ScSb3Se6 [R-3m] (-1% biaxial strain in the (0001) plane) was studied in r2SCAN+rVV10, where its E_strain equals 1.830 meV per atom and its average of the two in-plane principal stresses (tension taken as positive) equals -1.073 GPa.

Within r2SCAN+rVV10, hexagonal W₂MoSe₄Te₂ [P-6m2] is found to have an average volume per atom of 23.0 Å^3/atom.

beta-TeO2 [Pbca] (-4.5% biaxial strain in the (001) plane) was studied in RS-DDH, where its calculated energy band gap equals 3.66 eV. Measurements on unstrained TeO2 (Pbca) find an optical gap of 3.7 eV (optical absorption).

tetragonal RhPdNi₂Ga₂ [P4mm] was studied in r²SCAN, where its formation energy per atom equals -0.39 eV per atom.

Within LDA, Bi5SiS5 [C2/m] is found to have an average volume per atom of 25.6 Å^3/atom.

Within LDA+U, tetragonal ScBi₂O₄Cl [P4/mmm] is found to have a calculated minimum direct band gap of 1.614 eV.

Within r2SCAN+rVV10, tetragonal La₂CoNiC [P4/mmm] is found to have an average volume per atom of 19.6 Å^3/atom.

tetragonal NbAu [P4/mmm] ((001) biaxial strain, ε∥ = +2%, ε⊥ = 0) was studied in r²SCAN, where its DOS within ~0.2 eV of EF equals 0.732 states/eV per atom, its Fermi velocity averaged over the Fermi surface equals 5.635 10⁵ m/s, its E_strain equals 16.60 meV per atom and its average of the two in-plane principal stresses (tension taken as positive) equals 7.394 GPa.

monoclinic C₂H₄N₂Te₂ [P2₁/c] was studied in r2SCAN+D3(BJ), where its me* equals 1.05 m_e.

monoclinic CaN₆ [P2₁/m] was studied in r²SCAN, where its lowest zone-centre optic mode frequency (negative when imaginary) equals 63.71 cm-1.

TiIrCu4 [F-43m] (+2.4% biaxial strain in the (001) plane) was studied in LDA, where its DOS within ~0.2 eV of EF equals 0.813 states/eV per atom, its E_strain equals 15.25 meV per atom and its average of the two in-plane principal stresses (tension taken as positive) equals 8.221 GPa.

AgFeSnSe4 [Imma] (-1% biaxial strain in the (001) plane) was studied in r²SCAN, where its DOS within ~0.4 eV of EF equals 0.279 states/eV per atom, its DOS spin polarization near EF equals -37.31 % and its highest spin moment of any atom equals 1.170 μB.